Simulation summary

Formula  Space group  System  Functional  Remark  Result  lab value
gallium(III) nitride (GaN)  -  in the AlN lattice  DFT (PBEsol)  -  polycrystalline shear modulus in the Voigt-Reuss-Hill approximation 107.0 GPa; E_VRH 282.9 GPa; single-crystal elastic constant C11 419.1 GPa; single-crystal elastic constant C12 206.7 GPa; single-crystal elastic constant C13 170.9 GPa  unstrained GaN (P63mc): shear modulus 123 GPa (isotropic average of measured elastic constants), Young's modulus 323 GPa (single crystal, 298 K); unstrained GaN (wurtzite, P63mc): C11 390 GPa, C12 145 GPa (single crystal, bulk), C13 106 GPa (single crystal, bulk)
Cr4ZrVC4  C2/m  -  r2SCAN meta-GGA  -  DOS near EF (about ±0.2 eV) 0.673 states/eV per atom; near-EF spin polarization 47.60 %; max. atomic spin moment ms 1.478 Bohr magnetons  -
BaMoS3  P63/mmc  +0.8% biaxial strain in the (11-20) plane  DFT (PBEsol)  -  magnetic moment per atom 0.26 μ_B/atom  -
IrCoNiAl  F-43m  -  WC  -  DOS near EF (about ±0.2 eV) 0.774 states/eV per atom; average electron speed at the Fermi level 2.532 10⁵ m/s; near-EF spin polarization -59.36 %; max. atomic spin moment ms 1.309 Bohr magnetons  -
BiCrTiO5  C2/m  -  PBE+U  -  ΔEf -2.36 eV/atom  -
Cs2Zn3N2Te  P6/mmm  -  DFT (PBE)  -  direction-averaged hole mass mh (harmonic mean) 0.507 m_0  -
HfZrN2  C2/m  -  DFT (PBEsol)  -  V/N 11.6 Å^3/atom  -
ZrNbCN  P4/mmm  P4/mmm order with 33% unlike pairs  optB88-vdW  doubtful: it includes the strain energy of another functional's geometry  energy relative to the P4mm ordering with 17% unlike pairs -10.73 meV per atom  -